[PET-OMat-S (machine-learned potential)] monoclinic Ni8CuAu (C2/m): E_f = 0.05 eV per atom
[AM05] monoclinic La2Zr2GeO9 (C2/m) (remark: doubtful: it includes the strain energy of another functional's geometry): E_f = -3.15 eV per atom
[r2SCAN+D3(BJ)] trigonal InSnSe3 (P-31m): E_f = -0.48 eV per atom
[r2SCAN meta-GGA] hexagonal TiNbMo2N4 (P-6m2): E_f = -0.99 eV per atom
[mBEEF] orthorhombic Ag3Au5Al6 (Amm2) (remark: doubtful: it includes the strain energy of another functional's geometry): E_f = -0.40 eV per atom
[r2SCAN+rVV10] orthorhombic barium manganese tetrafluoride (BaMnF4) (Cmc2_1) (remark: not the ground state; doubtful: it includes the strain energy of another functional's geometry): E_f = -3.58 eV per atom
[TM] monoclinic Al2In2BN2As3 (Pm) (remark: doubtful: it includes the strain energy of another functional's geometry): E_f = -0.12 eV per atom
[r2SCAN meta-GGA] MoIr (P4/mmm): E_f = -0.31 eV per atom
[PET-OMat-S (machine-learned potential)] orthorhombic MnFeNi2 (Pmmm) (remark: not the ground state; doubtful: it relaxed to a cell whose proportions differ from the given one's by over 8%): E_f = -0.03 eV per atom
[BEEF-vdW] tetragonal SrPdCuGe2 (I-4m2) (remark: doubtful: it includes the strain energy of another functional's geometry): E_f = -0.49 eV per atom
[DFT (PBEsol)] cubic Ba2NbSnO6 (Fm-3m): E_f = -2.61 eV per atom
[HSE06 hybrid DFT] Ru4NiAl5 (P4/mmm) (remark: doubtful: it includes the strain energy of another functional's geometry): E_f = -0.83 eV per atom
[r2SCAN meta-GGA] Sc2SnN (P63/mmc): E_f = -1.43 eV per atom
[PET-OMAD-S (machine-learned potential)] monoclinic CdAl4SbAs3Se (Pm): E_f = -0.38 eV per atom
[r2SCAN+D3(BJ)] monoclinic TaTi2Sn2Se10 (C2/m): E_f = -0.84 eV per atom
[DFT (PBEsol)] MgZn6O7 (R3m): E_f = -1.63 eV per atom
[r2SCAN+SOC] hexagonal CaPd3Au2 (P6/mmm): E_f = -0.49 eV per atom
[r2SCAN meta-GGA] rhombohedral CaTaN2 (R-3m): E_f = -1.43 eV per atom; vs experiment: formation enthalpy = -643.7 kJ/mol, or -1.668 eV/atom (powder, high-temperature oxide melt drop solution calorimetry)
[HSE06 hybrid DFT] Cs2AgPbCl6 (Fm-3m): E_f = -1.39 eV per atom
[DFT (PBEsol)] tetragonal Pd4Pt4SiGe3 (I4mm): E_f = -0.53 eV per atom
[PET-OMat-S (machine-learned potential)] Fe2RuSn3 (Imma): E_f = -0.02 eV per atom
[PET-OMat-S (machine-learned potential)] tetragonal YScSi (I4/mmm): E_f = -0.66 eV per atom
[r2SCAN meta-GGA] tetragonal NaMg2AlS4 (I-42m): E_f = -1.54 eV per atom
[r2SCAN meta-GGA] tetragonal Nb5Ru3 (P4/mmm): E_f = -0.21 eV per atom